GaMoF$_{6}$ [R$\bar{3}$, rhombohedral] by r²SCAN+U -> V/N 13 A^3/atom
chalcopyrite BeGeP$_{2}$, compare: mixture by LDA -> LDA equilibrium volume 16.85 A^3/atom, E$_{form}$ calculated within the LDA -0.288 eV atom⁻¹
Th$_{3}$Co$_{2}$Tl$_{2}$ [Cmmm, orthorhombic] by r²SCAN -> V/N 24 A^3/atom
V$_{7}$Ge [Pm$\bar{3}$, cubic] by r²SCAN -> V/N 13 A^3/atom
Ca$_{2}$ZrSi$_{4}$O$_{12}$ [P2$_{1}$/m, monoclinic] by r²SCAN -> theoretical electronic band gap 5.6 eV
(331) cubic InAs surface [F$\bar{4}$3m, cubic] by r²SCAN+rVV10 -> γ$_{surf}$ 0.9 J m⁻²; vs measured: InAs (F-43m): surface energy 0.43 J/m² (single crystal, (110) face, indentation)
Co2Ni5 [C2/c] by r²SCAN -> V/N 11 A^3/atom
ScHfSi2 [P21/m] by r²SCAN -> modulus of rigidity 83 GPa, Young's modulus of elasticity 206 GPa
(001) NaLa(CO$_{3}$)$_{2}$ surface [Pmc2$_{1}$, orthorhombic] by r²SCAN+rVV10 -> γ$_{surf}$ 0.7 J m⁻²
Dy$_{3}$CoO$_{6}$ [Cmc2$_{1}$, orthorhombic] by r²SCAN+U -> density ρ 8.09 g cm⁻³, signed distance to the hull of all other phases (positive above) 25 meV atom⁻¹
NiSi$_{2}$ [Fm$\bar{3}$m, cubic] by r²SCAN -> net magnetization 0.0 μB/atom
Ni2TiO4 [Fd-3m] by r²SCAN+U -> site magnetic moment (max.) 1.69 μ_B, saturation magnetization 0.64 T, energy of the lowest non-ferromagnetic order relative to the ferromagnetic state 1 meV per magnetic atom
FeO [C2/c, monoclinic] by HSE06 -> site magnetic moment (max.) 3.43 μ_B, saturation magnetization 0.00 T, energy of the lowest non-ferromagnetic order relative to the ferromagnetic state -22 meV per magnetic atom; vs measured: FeO (Fm-3m): ordered moment 4.03 μB (for Fe, for the composition Fe₀.₉₉O, at 8 K, by neutron diffraction, on a powder)
NaInW2O8 [P2/c] by HSE06 -> theoretical minimum direct band gap 4.82 eV
(110) CaPbSe$_{2}$ surface [P4/mmm, tetragonal] by r²SCAN+rVV10 -> γ$_{surf}$ 0.4 J m⁻²
Cu2Mg(PO4)2 [P-1] by the RPA on the spins' coupling (on r²SCAN+U's orbitals) -> RPA energy gain of ferromagnetic over antiparallel alignment -5 meV per magnetic atom
(100) C$_{14}$H$_{12}$N$_{4}$S$_{2}$F$_{2}$ surface [P$\bar{1}$, triclinic] by r²SCAN+rVV10 -> γ$_{surf}$ 0.1 J m⁻²
LiBeAs [P4/nmm, tetragonal] by HSE06 -> theoretical minimum direct band gap 1.92 eV, theoretical SOC-corrected band gap 1.48 eV
In4Sb3P [P-43m] by HSE06 -> theoretical minimum direct band gap 0.38 eV
ZnSn$_{2}$O$_{5}$ [Cmcm, orthorhombic] by r²SCAN -> V/N 13 A^3/atom
Ta$_{2}$NbC$_{2}$ [C2/c, monoclinic] by r²SCAN -> density ρ 12.27 g cm⁻³, signed distance to the hull of all other phases (positive above) 52 meV atom⁻¹, energy of cohesion 8.17 eV atom⁻¹, density of states at the Fermi level 0.33 per eV per atom
(211) La$_{12}$Ni$_{6}$Zn surface [Im$\bar{3}$, cubic], ISPIN = 1 by r²SCAN -> γ$_{surf}$ 0.9 J m⁻²
DyThNi4 [Pmmm] by r²SCAN -> V/N 17 A^3/atom
(100) Lu$_{2}$MnSe$_{4}$ surface [Fd$\bar{3}$m, cubic] by r²SCAN (remark: may be polar) -> γ$_{surf}$ 0.7 J m⁻²
Li$_{4}$Y$_{3}$VO$_{8}$ [C2, monoclinic] by r²SCAN+U -> site magnetic moment (max.) 1.56 μ_B, saturation magnetization 0.00 T, energy of the lowest non-ferromagnetic order relative to the ferromagnetic state -2 meV per magnetic atom
rucklidgeite (PbBi$_{2}$Te$_{4}$) by evGW0 -> theoretical electronic band gap 0.8 eV; vs measured: band gap 0.23 eV (an indirect gap, at 17 K, by angle-resolved photoemission, on a single crystal)
BaAg$_{2}$SiS$_{4}$ [I$\bar{4}$2m, tetragonal] by AFQMC on the volume (with the RPA's size correction) -> V$_{0}$ (AFQMC) 22.68 A^3/atom, AFQMC volume correction -1.7 %, B$_{AFQMC}$ 52.1 GPa
(210) Na$_{4}$SnS$_{4}$ surface [P$\bar{4}$2$_{1}$c, tetragonal] by r²SCAN (remark: perhaps lowered by a distortion) -> γ$_{surf}$ 0.4 J m⁻²
BaGd$_{2}$NiO$_{5}$ [Immm, orthorhombic] by r²SCAN+U -> E$_{f}$ -3.1 eV atom⁻¹
Li$_{4}$ScF$_{7}$ [P$\bar{1}$, triclinic] by r²SCAN -> theoretical electronic band gap 7.2 eV
Ba2MgMoO6 [Fm-3m] by AFQMC on cohesion (against r²SCAN) -> AFQMC correction to the cohesive energy -0.02 eV atom⁻¹
Fe$_{3}$Co [P4/mmm, tetragonal] by r²SCAN -> E$_{f}$ -0.1 eV atom⁻¹